First-principles data

C2H4S2 in #33 (applied [010]–[100] shear of +2.25%) was studied in rVV10, where its σ_shear equals 0.059 GPa.
Within PBEsol, SnInCu6 in #187 is found to have an elastic constant C33 of 222.2 GPa, an elastic constant C44 of 54.61 GPa, a Poisson's ratio (Voigt–Reuss–Hill average) of 0.350, a longitudinal wave velocity of the polycrystalline aggregate of 4.455 km/s, a polycrystalline transverse sound velocity of 2.141 km/s and a Debye temperature Θ_D from the average sound velocity of 299.2 K.
LaFCl2 in #160 (P = 2 GPa) was studied in rev-vdW-DF2, where its average volume per atom equals 22.3 A^3/atom.
Mo3Ru2 in R-3m was studied in HSE06 (remark: doubtful: it includes the strain energy of another functional's geometry), where its E_f equals 0.29 eV atom⁻¹.
Zn3CdMg3O7 in #160 (biaxially strained by -1.2% in the (0001) plane) was studied in r²SCAN, where its average volume per atom equals 12.2 A^3/atom.
NiPt2Hf3Ge3 in #156 was studied in PBEsol (remark: without LO-TO splitting), where its highest Γ-point phonon frequency equals 258 cm-1.
magnesium metasilicate in #14 (biaxially strained by +1% in the (100) plane) was studied in MACE-MPA-0 (machine-learned potential), where its average volume per atom equals 11.1 A^3/atom. Experiment gives unstrained MgSiO3 (Pbca) a volume of 10.41 Å³/atom (diffraction).
C14H12N2O4 in #2 (P = 3 GPa) was studied in sX-LDA (remark: doubtful), where its effective mass of electrons equals 3.23 mₑ.
Al2In3N4Sb in #160 (P = 1.5 GPa) was studied in HLE17, where its electronic DOS in a window of about ±0.2 eV centered on the Fermi energy equals 0.089 states/eV per atom.
Within PBEsol, Cd3Be2SSe4 in #119 is found to have an orientationally averaged effective hole mass (harmonic average) of 0.269 mₑ.
niobium diselenide in #194 (biaxially strained by -3% in the (0001) plane) was studied in r²SCAN+D3(BJ), where its a-axis length equals 3.365 angstrom, its unit-cell edge length c equals 25.30 angstrom, its theoretical density equals 6.716 g/cm3, its mean nearest-neighbor separation equals 2.576 angstrom, its minimum first-shell coordination distance d_min of Se equals 2.574 angstrom and its longest center-to-vertex distance in the Se coordination polyhedron equals 2.579 angstrom. Experiment gives unstrained NbSe2 (2H, P63/mmc) a density of 6.3 g/cm³. Experiment gives unstrained NbSe2 (4H, P63/mmc) a = 3.44, c = 25.24 Å (phase reported at Nb excess x 0.05-0.17).
CuLaSrS3 in #63 (uniaxial [010] strain of +1.6%, laterally clamped) was studied in HSE06, where its calculated bandgap energy equals 2.35 eV. When unstrained CuLaSrS3 (alloy, Pnma) is measured, the band gap is 1.86 eV (diffuse reflectance).
Within r²SCAN, Cs2GeClBr5 in #107 is found to have a calculated bandgap energy of 1.31 eV.
Al2Co3W in #123 was studied in HSE06 (remark: doubtful: it includes the strain energy of another functional's geometry), where its E_f equals -0.16 eV atom⁻¹.
Within PBEsol, SrCuSn in P63/mmc is found to have an electronic DOS in a window of about ±0.2 eV centered on the Fermi energy of 0.906 states/eV per atom, a Hill shear modulus of 19.54 GPa, an E_VRH of 51.52 GPa, an elastic constant C11 of 90.25 GPa, an elastic constant C12 of 53.29 GPa and an elastic constant C13 of 35.06 GPa.
Al2CuPTe2 in #119 was studied in revTPSS (remark: doubtful: it includes the strain energy of another functional's geometry), where its E_f equals -0.32 eV atom⁻¹.